Computed values

With DFT (PBEsol), we obtain for rhombohedral TaAl2B6 in R-3m a volume of 8.7 Å³ per atom.

Calculations on CdGeO3 ilmenite in R-3 with DFT-LDA yield a volume of 11.0 Å³ per atom. Experiment gives CdGeO3 (C2/c) a volume of 12.98 Å³/atom (diffraction).

With DFT (PBEsol), we obtain for rock-salt BaSe in Fm-3m a lattice constant a of 6.558 Å, a density of 5.094 g/cm³, a mean distance to the nearest neighbour of 3.279 Å, a shortest distance from Se to its first shell of neighbours of 3.279 Å and a longest distance from Se to its first shell of neighbours of 3.279 Å. When it is measured, a = 6.59 Å (powder, X-ray diffraction) and the density is 5.02 g/cm³ (B1).

With DFT (PBEsol), we obtain for CsCl-type CaPd in Pm-3m a density of 5.824 g/cm³, a mean distance to the nearest neighbour of 3.005 Å, a lattice constant a of 3.470 Å and a mean distance from the Pd site to its 8 nearest neighbours of 3.005 Å. In the lab, it shows a = 3.518 Å (cP2).

Calculations on hcp Cd with DFT (PBE) yield a density of states within about 0.2 eV of the Fermi level of 0.226 states/eV per atom and a mean Fermi velocity of 13.91 10⁵ m/s.

Calculations on tetragonal TiSiC2 in P-4m2 (+1% biaxial strain parallel to (110)) with PET-OMat-S (machine-learned potential) yield an energy relative to the unstrained cell of 1.493 meV/atom and a mean in-plane stress, positive in tension of 1.831 GPa.

With DFT (PBE), we obtain for wurtzite ZnO in P6_3mc an energy of formation of -1.42 eV per atom. As measured, it has a formation enthalpy of -83.17 kcal/mol (powder, 298 K, inactive, BET 0.5 m2/g).

Calculations on Cd2SSe in P-4m2 (+2% uniaxial strain along [001], other dimensions held) with DFT (PBEsol) yield a mean distance to the nearest neighbour of 2.578 Å, a shortest distance from Se to its first shell of neighbours of 2.641 Å and a longest distance from Se to its first shell of neighbours of 2.641 Å.